Compound & Space group & System & Theory & Remark & Result & lab value \\
\hline
sodium mercury titanium oxide Na2HgTiO4 & No. 38 & - & r2SCAN+rVV10 & - & magnetic moment 0.00 μB/atom & - \\
sodium tantalum tungsten sulfide NaTaWS4 & No. 51 & temperature: 300 & Boltzmann equation in PET-MAD, on a structure that the potential relaxed and DFT didn't & - & share of the lattice thermal conductivity that is tunnelling between modes at 300 K by the Boltzmann equation in a learned potential 1 %; share of the heat-carrying phonons' scattering that is by four-phonon collisions at 300 K by the Boltzmann equation in a learned potential 10 %; free path beyond which half of the heat is carried at 300 K by the Boltzmann equation in a learned potential 45.7 nm & - \\
Rb2SiO3 & No. 63 & - & DFT-r2SCAN & - & density 3.72 g/cm³; energy above competing phases 28 meV/atom; cohesive energy 4.92 eV/atom & - \\
TlCa2SbTe4 & No. 65 & - & r2SCAN+rVV10 & without LO-TO splitting & highest zone-center phonon 195 cm-1 & - \\
TlZnMoO4(OH) & No. 19 & - & DFT-r2SCAN & - & density 5.93 g/cm³; energy above competing phases -10 meV/atom; cohesive energy 4.54 eV/atom & - \\
MoGeSi & No. 129 & - & PBEsol, harmonic & - & lowest optical phonon at Γ (negative if imaginary) by PBEsol 142 cm⁻¹; highest phonon at Γ without the LO shift by PBEsol 492 cm⁻¹; lowest phonon among the waves that double the cell (negative if imaginary) by PBEsol 88 cm⁻¹; most imaginary phonon (negative, or 0 if there is none) by PBEsol 0 cm⁻¹; top of the phonon spectrum by PBEsol 547 cm⁻¹; mean phonon frequency by PBEsol 258 cm⁻¹ & - \\
Hg2(OH)F3·H2O & No. 6 & - & r2SCAN+D4 & - & magnetic moment 0.00 μB/atom & - \\
barium gallium antimonide Ba7Ga4Sb9 & No. 59 & - & r2SCAN+rVV10 & - & density 5.54 g/cm³; energy above competing phases -4 meV/atom; cohesive energy 3.61 eV/atom; states at Fermi level 0.03 per eV per atom & density = 5.54 g/cm³ (orthorhombic, experimental, not from X-ray cell) \\
LiHg2Sn & P4/mmm & - & DFT-r2SCAN & - & volume 22.0 Å³/atom & - \\
W2O5Cl2 & No. 42 & - & r2SCAN+D4 & - & formation energy -2.04 eV/atom & - \\
GaB2F7 & No. 1 & - & r2SCAN+D4 & - & formation energy -2.78 eV/atom & - \\
BaAgH3 & Pm-3m & - & linear response in PBEsol & - & electron-phonon coupling λ 0.53 & - \\
Ti-Nb-Mo compound TiNbMo4 & No. 123 & - & DFT-PBEsol & - & formation energy -0.13 eV/atom & - \\
NiGeSe & No. 198 & - & DFT-r2SCAN & - & volume 16.3 Å³/atom & - \\
Na4Ga3Ge3O12Cl sodalite & - & - & DFT-r2SCAN & - & electronic permittivity 2.50; lowest optical vibration at Γ 76 cm⁻¹; highest vibration at Γ, with the longitudinal shift 877 cm⁻¹; mean frequency of the polar vibrations 163 cm⁻¹ & - \\
TiTa2B4 & Immm & - & DFT-r2SCAN & - & formation energy -0.97 eV/atom & - \\
cesium copper cadmium antimonide CsCuCdSb4 & No. 119 & - & r2SCAN+rVV10 & - & density 5.63 g/cm³; cohesive energy 2.62 eV/atom; states at Fermi level 0.167 per eV per atom & - \\
titanium molybdenum silicide Ti2Mo3Si3 & No. 63 & - & r2SCAN+rVV10 & - & computed band gap 0.00 eV & - \\
HfGeTe & No. 129 & - & DFT-r2SCAN & - & density 9.81 g/cm³; energy above competing phases 32 meV/atom; cohesive energy 4.92 eV/atom; states at Fermi level 0.11 per eV per atom & density = 9.88 g/cm³ (tetragonal, X-ray density) \\
Na-Sm-Hg-Tl compound Na2Sm3Hg2Tl2 & No. 139 & - & DFT-r2SCAN & 4f moments left out & magnetic moment 0.06 μB/atom & - \\
lanthanum magnesium silicide LaMgSi2 & No. 141 & - & DFT-r2SCAN & - & volume 21.7 Å³/atom & - \\
La-Sn compound La3Sn & No. 221 & - & DFT-PBE & - & volume 32.1 Å³/atom & volume = 33.65 Å³/atom (diffraction) \\
cesium sodium scandium hydride Cs2NaScH6 & No. 225 & - & DFT-HSE06 & - & computed least direct gap 4.18 eV & - \\
SrBiI & I4/mmm & - & r2SCAN+rVV10 & - & volume 35.2 Å³/atom & - \\